{"formula": "C15 YIr2", "sg": "Fd-3m", "case": "neutral Ir-on-Y antisite, 24-atom cell", "xc": "DFT-PBEsol", "density of states within about 0.4 eV of the Fermi level [states/eV per atom]": 0.829}
{"formula": "AuAg9InBi", "sg": "Amm2, #38", "xc": "DFT-r2SCAN", "density of states within about 0.4 eV of the Fermi level [states/eV per atom]": 0.270}
{"formula": "La3Al11", "sg": "C2/m", "xc": "DFT-PBE", "density of states within about 0.4 eV of the Fermi level [states/eV per atom]": 0.365}
{"formula": "YNiC2", "sg": "Amm2, #38", "case": "substitutional Pt impurity at the Ni site (PtNi), 1 out of 8", "xc": "DFT-PBEsol", "density of states within about 0.4 eV of the Fermi level [states/eV per atom]": 0.309}
{"formula": "NbMnSi", "sg": "P-62m, #189", "case": "substitutional Ga impurity at the Si site (GaSi) (next to 6 Mn and 3 Nb), doped with 11.1% gallium", "xc": "revTPSS", "density of states within about 0.4 eV of the Fermi level [states/eV per atom]": 0.703, "spin polarisation near the Fermi level [%]": 15.41, "net spin moment of the cell [μB]": 4.903, "largest spin moment on one atom [μB]": 1.227}
{"formula": "MnCoP", "sg": "Pnma, #62", "case": "substitutional B impurity at the P site (BP), doped with 25% boron", "xc": "DFT-PBEsol", "density of states within about 0.4 eV of the Fermi level [states/eV per atom]": 0.687, "spin polarisation near the Fermi level [%]": 0.75, "net spin moment of the cell [μB]": 11.17, "largest spin moment on one atom [μB]": 2.496}
{"formula": "TaPtSe4", "sg": "C2/c, #15", "xc": "DFT-r2SCAN", "density of states within about 0.4 eV of the Fermi level [states/eV per atom]": 0.491}
{"formula": "Hf5Ga3", "sg": "P63/mcm", "xc": "AM05", "density of states within about 0.4 eV of the Fermi level [states/eV per atom]": 0.712}
{"formula": "CoNi2Si6", "sg": "P-3m1, #164", "case": "substitutional Cu impurity at the Ni site (CuNi), doped with 25% copper", "xc": "DFT-PBE", "density of states within about 0.4 eV of the Fermi level [states/eV per atom]": 0.245}
{"formula": "SnGeSi", "sg": "P3m1, #156", "case": "substitutional Bi impurity at the Ge site (BiGe) (next to 1 Ge and 3 Sn), 1 out of 8", "xc": "DFT-r2SCAN", "remark": "doubtful", "density of states within about 0.4 eV of the Fermi level [states/eV per atom]": 0.146}
{"formula": "W2CuAl5", "sg": "Cmmm", "case": "Cr substituting for W (next to 12 Al), under +1.6% of biaxial strain in the (110) plane, 12.5% Cr", "xc": "DFT-PBE", "density of states within about 0.4 eV of the Fermi level [states/eV per atom]": 0.233, "spin polarisation near the Fermi level [%]": 13.91, "net spin moment of the cell [μB]": 0.691, "largest spin moment on one atom [μB]": 0.957}
{"formula": "Al2B4P3N3", "sg": "C2", "xc": "DFT-PBE", "remark": "doubtful", "density of states within about 0.4 eV of the Fermi level [states/eV per atom]": 0.188}
{"formula": "hcp magnesium", "xc": "PBE+D3(BJ)", "remark": "doubtful", "density of states within about 0.4 eV of the Fermi level [states/eV per atom]": 0.365}
{"formula": "SnSi4C3Ge2", "sg": "Cm, #8", "case": "substitutional B impurity at the C site (BC) (site 1 of 3), doped with 11.1% boron", "xc": "DFT-PBEsol", "density of states within about 0.4 eV of the Fermi level [states/eV per atom]": 0.177}
{"formula": "Ge3C", "sg": "P63mc, #186", "case": "neutral Ge monovacancy (VGe) (next to 1 C), 32 atoms per supercell", "xc": "DFT (LDA)", "remark": "doubtful", "density of states within about 0.4 eV of the Fermi level [states/eV per atom]": 0.207}
{"formula": "Ti2CuAl", "sg": "P4/mmm, #123", "case": "neutral Cu-on-Ti antisite defect (CuTi) (next to 8 Al and 4 Ti), 32 atoms per supercell", "xc": "DFT-PBEsol", "density of states within about 0.4 eV of the Fermi level [states/eV per atom]": 0.991}
{"formula": "L10 NiFe", "sg": "P4/mmm", "xc": "DFT-r2SCAN", "density of states within about 0.4 eV of the Fermi level [states/eV per atom]": 0.558, "spin polarisation near the Fermi level [%]": -55.28, "largest spin moment on one atom [μB]": 2.897, "measured": "NiFe (alloy, Fm-3m): ordered moment 2.6 μB (for Fe, neutron diffuse scattering)"}
{"formula": "Ti3AlN4", "sg": "P3m1", "case": "neutral Li interstitial, 32-atom cell", "xc": "DFT-PBE", "density of states within about 0.4 eV of the Fermi level [states/eV per atom]": 0.505}
{"formula": "Mg14AgSb", "sg": "P-6m2", "case": "neutral Mg vacancy (next to 2 Ag and 10 Mg), 32-atom cell", "xc": "DFT-r2SCAN", "density of states within about 0.4 eV of the Fermi level [states/eV per atom]": 0.373}
{"formula": "CaBe2Ge2", "sg": "P4/nmm", "case": "neutral Ge-on-Be antisite (5-fold site), 30-atom cell", "xc": "DFT-PBE", "density of states within about 0.4 eV of the Fermi level [states/eV per atom]": 0.171}
{"formula": "hafnium ditelluride", "sg": "P-3m1, #164", "case": "(0001) biaxial strain, ε_∥ = -2%", "xc": "DFT (LDA)", "density of states within about 0.4 eV of the Fermi level [states/eV per atom]": 0.323}
{"formula": "Hf2Ge", "sg": "I4/mcm, #140", "case": "neutral Hf monovacancy (VHf), biaxial ε_∥ = -2% on (001), 24 atoms/cell", "xc": "DFT-PBE", "density of states within about 0.4 eV of the Fermi level [states/eV per atom]": 0.678}
{"formula": "orthorhombic PtSi", "sg": "Pnma", "case": "neutral Si interstitial, 32-atom cell", "xc": "DFT-r2SCAN", "density of states within about 0.4 eV of the Fermi level [states/eV per atom]": 0.296}
{"formula": "Ag2Ta2S3Te3", "sg": "Amm2, #38", "xc": "DFT-r2SCAN", "density of states within about 0.4 eV of the Fermi level [states/eV per atom]": 0.152}